HSE06 run on 6H-silicon carbide, N-for-C substitution (NC) (site 2 of 3), 1 out of 24 finished: theoretical width of the largest electronic gap close to E_F = 2.096 eV, theoretical highest occupied to lowest unoccupied eigenvalue gap = 0.000 eV; vs observed: undoped SiC (6H, P63mc): band gap = 3.0 eV (indirect)
r2SCAN+D3(BJ)-ATM run on Ga2TeSe [R3m, no. 160], As-for-Se substitution (AsSe), ε_biaxial = -0.5%, strain plane (0001) in the ordered-cell basis, As doping level 14.3% finished: theoretical width of the largest electronic gap close to E_F = 0.643 eV, theoretical highest occupied to lowest unoccupied eigenvalue gap = 0.000 eV; vs observed: GaTe0.5Se0.5 (alloy, monoclinic, C2/m): band gap = 1.8 eV (nanostructure, photoluminescence)
SevenNet-l3i5 (machine-learned potential) run on TiNbN2 [P3m1, no. 156] finished: frequency of the lowest Γ-point optical mode (negative values denote imaginary frequencies) = 120.4 cm^-1
PBE run on niobium diselenide, neutral vacant Se site (VSe) in a sheet, cell size N_atoms = 36 finished: electron work function = 5.39 eV
RPBE run on BiSbSe3, neutral Bi-on-Se antisite (BiSe) (next to 3 Bi) in a sheet, biaxial strain ε_∥ = +1.5%, cell size 35 atoms (remark: doubtful) finished: electron work function = 5.22 eV
GFN1-xTB (tight binding) run on silicon [I41/amd, no. 141], neutral single vacancy (VSi), 32-atom supercell at -0.8% equibiaxial strain parallel to (001), pure elements as reservoirs finished: ΔE_f = 1.67 eV; vs observed: Si (Fd-3m): vacancy formation energy = 3.6 eV (error 0.2 eV)
PET-MAD-S 1.6 (machine-learned potential) run on LuRu2Si2 [I4/mmm, no. 139], neutral Ru-on-Lu antisite (RuLu), supercell size: 25 atoms, reference: pure elements finished: ΔE_f = 3.91 eV
PBE run on Hf3CN2 [I4/mmm, no. 139], neutral vacant N site (VN), cell size N_atoms = 30 finished: average outward movement of the atoms coordinating the defect site = 0.060 Å, maximum change in position of a host atom = 0.077 Å
PBEsol run on SnSiO4 [C2221, no. 20], (110) surface plane, thickness t = 5.1 Å finished: ionization potential (IP) = 8.26 eV
rVV10 run on SnSb2Te4 [R-3m, no. 166], sheet, 2-layer slab finished: conduction band minimum below the vacuum level = 4.55 eV
PBEsol run on Ta2NbWO8 [P-1, no. 2] finished: formation energy per atom = -2.46 eV/atom
PBEsol run on NaZn2Ga2 [I4/mmm], (100) surface, 5.9 Å film finished: density of electronic states g(E) within roughly 0.2 eV on either side of the Fermi level = 0.413 states/eV per atom
SevenNet-l3i5 (machine-learned potential) run on alpha-tungsten, Cu on a lattice site (CuW), 1 out of 32 finished: substitutional energy = 1.58 eV
PBE+D3(BJ) run on NbMoReS6 [Cm, no. 8] finished: electron band mass = 0.95 m_e
r2SCAN run on hexagonal close-packed ruthenium, (0001) surface plane, thickness t = 8.5 Å (remark: doubtful: it includes the strain energy of another functional's geometry) finished: γ_surf = 2.79 J m⁻²
SevenNet-0+D3(BJ) (machine-learned potential) run on Sn3Se4S2 [P-1, no. 2] finished: compression modulus = 32 GPa
revPBE run on CuPt-ordered Ga2PAs [R3m], neutral P-on-Ga antisite (next to 1 Ga and 3 P), 28-atom cell, from the pure elements (remark: doubtful: it includes the strain energy of another functional's geometry) finished: ΔE_f = 1.97 eV
PBEsol run on wurtzite SiGe, (10-10) surface plane, film thickness: 10.1 Å, termination: H finished: conduction band minimum below the vacuum level = 3.64 eV
r2SCAN run on In3GaTe2Se2 [C2, no. 5] finished: volume per atom = 30.6 Å^3/atom
optB86b-vdW run on TiSnS4 [C2/m, no. 12], sheet, 3-layer slab finished: theoretical energy band gap = 0.00 eV
LDA run on RhCo2 [Immm], (001) surface, 15.4 Å film finished: net magnetization = 1.18 Bohr magnetons per atom
r2SCAN run on Y2Sc3InN6 [Pm, no. 6] finished: theoretical width of the largest electronic gap close to E_F = 1.478 eV, theoretical highest occupied to lowest unoccupied eigenvalue gap = 1.478 eV
PBEsol run on HfTiSi4 [C2/m, no. 12], (001) surface plane, thickness t = 19.2 Å finished: γ_surf = 1.70 J m⁻²
PBEsol+D3 run on In2BAs3 [P3m1, no. 156], (11-20) surface plane, thickness t = 6.0 Å (remark: doubtful: it includes the strain energy of another functional's geometry) finished: γ_surf = 0.43 J m⁻²